Mg₂PtSi₂ (#12) by r²SCAN → bulk modulus 104 GPa
La₃Ru₈B₆ (#69) by r²SCAN → bulk modulus 198 GPa
KCuHfTe₃ (#11) by r2SCAN+rVV10 → density 6.27 g/cm³, energy above competing phases -31 meV/atom, cohesive energy 4.11 eV/atom
cubic BaZrO3 (Pm-3m) by r²SCAN → density 6.18 g/cm³, cohesive energy 6.85 eV/atom; vs observed: density = 6.232 g/cm³ (perovskite type, X-ray cell volume)
Cd₈Se₇S (#216) by r²SCAN → volume 28 Å³/atom
KCdAsO₄ (#148) by a hybrid's calculation of manganese's light (HSE06 ΔSCF on r2SCAN+U's structure, scaled to measurement) → energy of Mn²⁺'s emission 1.99 eV
Mg₃Cd (#221) by r2SCAN+rVV10 → volume 21 Å³/atom
FeSi₁₅(CN₂)₈N₁₆ (#1) by r2SCAN0 → formation energy -0.7 eV/atom
HfSi2O6 (C2/c) by r²SCAN → formation energy -3.3 eV/atom
CaAu₆ (#15), (010) slab by r²SCAN → work function 3.9 eV
spinel MgAl₂S₄, (311) slab by r²SCAN → surface energy 0.7 J/m2
Fe₃CoGa (#8) by r²SCAN → bulk modulus 165 GPa
LaPd₂Al₂ (#129), (102) slab by r2SCAN+rVV10 → surface energy 1.5 J/m2
SrAg2SiSe4 (I-42m) by HSE → formation energy -0.9 eV/atom
MnGa₂I₈ (#12), (110) slab by the study of adsorption in HSE06+D4 (starting from r2SCAN's structures) → adsorption energy of CO by HSE06+D4 -0.10 eV
Ca₃In₂Ge₃ (#62), (100) slab by r²SCAN → work function 3.2 eV
CuZr4S8 (F-43m) by r²SCAN → formation energy -1.7 eV/atom
HfVW (#74), face: (0 0 1), rich: Hf by r²SCAN → surface energy of the lowest termination of (001) at the Hf-rich limit 2.50 J/m², work function of the lowest termination of (001) at the Hf-rich limit 3.48 eV
Dy₅AsS₅ (#12) by r²SCAN → density 6.74 g/cm³, energy above competing phases 2 meV/atom, states at Fermi level 0.25 per eV per atom
HfTaC₂ (#166), interstitial Fe by r²SCAN → binding energy of one added Fe atom -5.19 eV, volume that one added Fe atom takes up 17.4 Å³, change of the cell's net moment with one Fe atom added 1.94 μB
ScNi4P3 (P4/mmm) by r²SCAN → shear modulus 74 GPa, Young's modulus 196 GPa
BaNiTeO₆ (#149) by r2SCANh → theoretical least direct gap 2.75 eV, density 5.46 g/cm³, energy above competing phases 16 meV/atom
Ni12P5 (I4/m) by r²SCAN → volume 11 Å³/atom; vs observed: volume = 11.15 Å³/atom (diffraction)
In2SbP (P-4m2), start: HSE06 by G0W0@HSE06 with spin-orbit coupling → margin of the class by G0W0 0.48 eV, inversion energy by G0W0 (negative if inverted) 0.48 eV